First-principles data

polar orthorhombic (Pca21) Hf₀.₅Zr₀.₅O₂ with Ga on 6.25% of the cation sites and compensating vacancies on 1.56% of the O sites, (001) growth plane, +2% biaxial strain, disorder represented by a single quasi-random Hf₁₅Zr₁₅Ga₂O₆₃ supercell by LDA (remark: not checked against measurements) → cell parameter a 5.289 Å, b-axis lattice constant 5.085 Å, c-axis lattice parameter 4.950 Å
rock salt GaN with Y on 25% of the cation sites, stress-free, one quasi-random Ga36Y12N48 cell by PBEsol (remark: not checked against measurements) → cell parameter a 4.458 Å
polar orthorhombic (Pca21) ZrO₂ with Pb on 3.12% of the cation sites and compensating vacancies on 1.56% of the O sites, relaxed lattice parameters and positions (zero stress), one Zr₃₁PbO₆₃ SQS, no configurational averaging by r2SCAN (remark: not checked against measurements) → cell parameter a 5.302 Å, b-axis lattice constant 5.069 Å, c-axis lattice parameter 5.116 Å
Cu3Au-type TiIr₃ by r2SCAN → unit-cell edge length a 3.8514 Å [experiment: a = 3.847 Å (L1_2)]
wurtzite AlN with Li on 4.17% of the cation sites and Ti on 8.33% of the cation sites, stress-free, one quasi-random Al42Ti4Li2N48 cell by HSE06 (remark: not checked against measurements) → cell parameter a 3.129 Å, c-axis lattice parameter 4.970 Å
GdScO₃ crystallized in a perovskite lattice, Pnma phase, (001) film biaxially strained by 0%, pseudocubic setting with a ≤ b by r²SCAN+rVV10 (remark: not checked against measurements; functionals give different space groups) → lattice parameter along the a axis 3.949 Å, b-axis length 3.949 Å, c-axis lattice constant 3.953 Å, V/Z 61.57 Å³, mean angle subtended at a shared anion by adjacent octahedral cations 141.2 °, largest deviation of α, β or γ from 90° 2.9 °
polar Pca2₁ HfO₂ with cation-site fractions of 6.25% La and 6.25% Ta, (001) growth plane, 0% biaxial strain, disorder represented by a single quasi-random Hf₂₈La₂Ta₂O₆₄ supercell by r²SCAN+rVV10 (remark: not checked against measurements) → cell parameter a 5.255 Å, b-axis lattice constant 5.058 Å, c-axis lattice parameter 5.080 Å
planar-constrained hexagonal h-AlN with 8.33% of the cations replaced by Zn and 8.33% by Si, relaxed lattice parameters and positions (zero stress), one Al₄₀Zn₄Si₄N₄₈ SQS, no configurational averaging by LDA (remark: not checked against measurements) → cell parameter a 3.269 Å, c-axis lattice parameter 4.142 Å
Re₃N [P6̄m2] by PBEsol → unit-cell edge length a 2.803 Å, c-axis lattice parameter 7.108 Å [experiment: a = 2.811, c = 7.154 Å]
Pt₃Ge [I4/mcm] by r2SCAN (remark: the lattice has imaginary phonons at 295 K in one or more functionals) → unit-cell edge length a 5.532 Å, c-axis lattice parameter 7.985 Å
Sr₂TiO₄:Ca (Ruddlesden-Popper structure, 4 Ca in place of Sr per 4 f.u.), lowest arrangement found, stress-free, space group P-421m, the ideal Ruddlesden-Popper cell's axes a ≤ b by PBEsol (remark: not checked against measurements) → lattice parameter along the a axis 3.864 Å, b-axis length 3.864 Å, c-axis lattice constant 12.026 Å, V/Z 89.79 Å³, mean angle subtended at a shared anion by adjacent octahedral cations 173.2 °
rock-salt YAs [Fm3̄m] by RPBE → unit-cell edge length a 5.876 Å [experiment: a = 5.796 Å (NaCl structure)]
layered hexagonal AlN alloyed with Sc (25% of the cation sublattice), flat layers imposed, 0% biaxial strain relative to the wurtzite phase's (0001) plane, one Al₃₆Sc₁₂N₄₈ SQS cell by PBEsol (remark: not checked against measurements) → cell parameter a 3.226 Å, c-axis lattice parameter 4.447 Å
(Li, Sc)-codoped w-ZnO with Li on 4.17% and Sc on 4.17% of cation sites, relaxed lattice parameters and positions (zero stress), one Zn₄₄Li₂Sc₂O₄₈ SQS, no configurational averaging by r2SCAN (remark: not checked against measurements) → cell parameter a 3.244 Å, c-axis lattice parameter 5.198 Å
(Mg, Nb)-codoped w-GaN with Mg on 33.3% and Nb on 16.7% of cation sites, relaxed lattice parameters and positions (zero stress), one Ga₂₄Mg₁₆Nb₈N₄₈ SQS, no configurational averaging by LDA (remark: not checked against measurements) → cell parameter a 3.276 Å, c-axis lattice parameter 5.140 Å
Al-doped rocksalt Ga₀.₇₅Sc₀.₂₅N with 25% of the cation sites substituted, relaxed lattice parameters and positions (zero stress), one Ga₂₄Sc₁₂Al₁₂N₄₈ SQS, no configurational averaging by r2SCAN → cell parameter a 4.259 Å